DFT results

* K2LiRuH6 (P-3m1), (10-10) face: DFT-r2SCAN ionization potential 3.4 eV
* Mg2SnSiN4 (I-42m), (110) face: r²SCAN+rVV10 (remark: may be polar) surface energy 2.5 J/m²
* Sr6HfO8 (Fm-3m): r²SCAN+rVV10 energy of formation -3.2 eV per atom
* ordered YTe0.5Se0.5 (R3m), (01-12) face: DFT-r2SCAN surface energy 0.8 J/m²
* Ba2Se3 (C2/m): DFT-HSE06 calculated band gap 2.1 eV
* Sm3Au3Bi4 (I-43d), (111) face: DFT-r2SCAN (remark: may be polar) surface energy 0.9 J/m²
* Rb2Pb(SeO3)2 (R-3m), (0001) face: r²SCAN+rVV10 surface energy 0.3 J/m²
* K3NS2O6·H2O (P-1): DFT-r2SCAN density 2.46 g/cm³, energy above competing phases 92 meV/atom, cohesive energy 4.08 eV/atom
* RbLiPbO3 (P2_1/m), (100) face: r²SCAN+rVV10 surface energy 0.6 J/m²
* CaTi2SnO6 (Amm2): DFT-r2SCAN energy of formation -3.0 eV per atom
* Zr8FeRh3 (C222): DFT-r2SCAN density 7.69 g/cm³, energy above competing phases 37 meV/atom, cohesive energy 5.97 eV/atom, states at Fermi level 1.17 per eV per atom
* FeZrSbO6 (P42nm): spin-polarised G₀W₀@r²SCAN margin from the conduction edge up to the lowest empty d level by G0W0 from r2SCAN 0.00 eV
* layered lithium niobite: DD-RSH-CAM with spin-orbit coupling calculated excess of the least direct gap over the band gap by DD-RSH-CAM 0.00 eV
* MnNi2 (P4/mmm): DFT-r2SCAN bulk modulus 176 GPa
* TiZn2Sn (P4/mmm), (221) face: DFT-r2SCAN work function 4.2 eV
* Cr3GeN (P-42_1m), (100) face: DFT-r2SCAN work function 3.6 eV
* Mg2Ga2Se5 (P-3m1): DFT-HSE06 calculated least direct gap 1.38 eV, calculated band gap with spin-orbit coupling 1.23 eV
* ZrNiSi2 (Cmcm): DFT-r2SCAN shear modulus 79 GPa, Young's modulus 206 GPa
* chalcopyrite ZnGeP2 (I-42d): AFQMC on the volume (with the RPA's size correction) bulk modulus by AFQMC 88.9 GPa, volume by AFQMC 19.93 Å³ per atom, correction by AFQMC to the volume 0.2 % [experimental value: bulk modulus 79 GPa (energy-dispersive x-ray diffraction in a diamond anvil cell), volume 20.05 Å³/atom (diffraction)]
* LiCa4B3N6 (Im-3m): AFQMC on cohesion (with the RPA's size correction) cohesive energy by AFQMC 5.32 eV per atom, share of the cohesive energy that comes from correlation 34 %
* Zr5Mn (Cmmm): DFT-r2SCAN (remark: the crystal is unstable) energy given off on taking up H2 2.25 eV per molecule
* zirconium silicate (I4_1/amd), (310) face: DFT-r2SCAN surface energy 1.3 J/m²
* Ba2InSbS5 (Pnma): DD-r²SCANH with spin-orbit coupling calculated band gap 3.3 eV
* NaFeAlH6 (F-43m): DFT-r2SCAN mass that it can give off as H2 5.41 %
* Ti3W2MoB4 (Amm2): PBEsol+DMFT at 600 K with a fixed double counting, paramagnetic paramagnet's gap by DMFT 0.0 eV, mass enhancement by DMFT 1.09, electronic heat capacity coefficient γ by DMFT, per formula unit 8.5 mJ/(mol K²), instantaneous local moment by DMFT 1.718 μB, lasting local moment by DMFT 0.09 μB
* Bi2O2(SO3) (P1): DFT-HSE06 calculated band gap 3.2 eV
* CaPrNi2O6 (Pmn2_1): DFT-r2SCAN volume 11 Å³ per atom
* NdNi2Bi2 (P4/nmm), (100) face, spin-restricted: DFT-r2SCAN surface energy 0.7 J/m²
* PbTi2O6 (C2/m): DFT-r2SCAN energy of formation -2.5 eV per atom
* zinc-blende indium arsenide: r²SCAN+rVV10 volume 28 Å³ per atom [experimental value: volume 27.79 Å³/atom (diffraction)]
* GdAuTe2 (P-421m): DFT-r2SCAN (remark: the magnetic order is undecided) largest atomic moment 7.02 μB, magnetisation 0.00 T, lead of parallel spins over the best other order -1 meV per magnetic atom
* alpha-Sn2P2O7 (P21/c): the RPA on a reaction (on r²SCAN's orbitals, with some energies from r²SCAN) (remark: from its rivals) mean voltage with Li down to 1.5 V by the RPA 2.70 V